CoIrNb in P6₃/mmc
functional: PET-OMat-S (machine-learned potential)
mean atomic volume: 14.2 Å3/atom

ZrPtGa2 in Cmcm
functional: HISS
mean atomic volume: 16.6 Å3/atom

wolframite-type ScTaO4 in P2/c, +1.5% biaxial strain in the (010) plane
functional: HLE17
computed smallest direct gap: 3.863 eV

Y₂SbTe in P4/mmm
functional: r²SCAN
lowest ω_opt(Γ) (< 0 if imaginary): 58.64 cm⁻¹
basal-plane resistivity due to electron-phonon scattering at 300 K: 24.88 μΩ cm
phonon-limited resistivity along the c axis at 300 K: 21.87 μΩ cm
dimensionless electron–phonon coupling λel-ph: 0.315
electronic mean free path at T = 300 K: 8.669 nm

Ga₂TiIn in P4/mmm
functional: AM05
remark: without LO-TO splitting
highest phonon wavenumber at q = 0 (without LO–TO splitting): 226 cm⁻¹

La2InCuSi2 in P-6m2
functional: r²SCAN
ρ: 5.988 g/cm^3
average nearest-neighbor distance ⟨dNN⟩: 2.732 Å
lattice constant a: 4.321 Å
lattice constant c: 8.786 Å
average distance from the In site to its 3 nearest neighbors: 2.495 Å

GaAlZn₂Ag₂Se₆ in P1
functional: r²SCAN
formation enthalpy: -0.69 eV atom⁻¹

NbInO₄ in P2/c, shear strain of +3% between the [100] and [010] directions
functional: r²SCAN
remark: without LO-TO splitting
highest phonon wavenumber at q = 0 (without LO–TO splitting): 809 cm⁻¹
experimental value: unstrained NbInO4 (P2/c): highest zone-centre phonon = 817 cm⁻¹ (powder, Raman spectroscopy)

Pb4S2SeTe in I-4m2, at 1.5 GPa
functional: MS-B86bl
mean atomic volume: 28.8 Å3/atom

Mg2Cd2Hg2TeS5 in C2
functional: GGA-PBEsol
ρ: 5.197 g/cm^3
average nearest-neighbor distance ⟨dNN⟩: 2.515 Å
lattice constant a: 5.935 Å
cell parameter along the b axis: 17.46 Å
lattice constant c: 5.933 Å
β (conventional cell): 90.27 °

Sn₂CaSe₃ in Immm
functional: HSE
average electron effective mass: 0.18 m₀

AgIrCaBaN in Imma, -0.5% biaxial strain parallel to (001)
functional: BEEF-vdW
mean atomic volume: 23.2 Å3/atom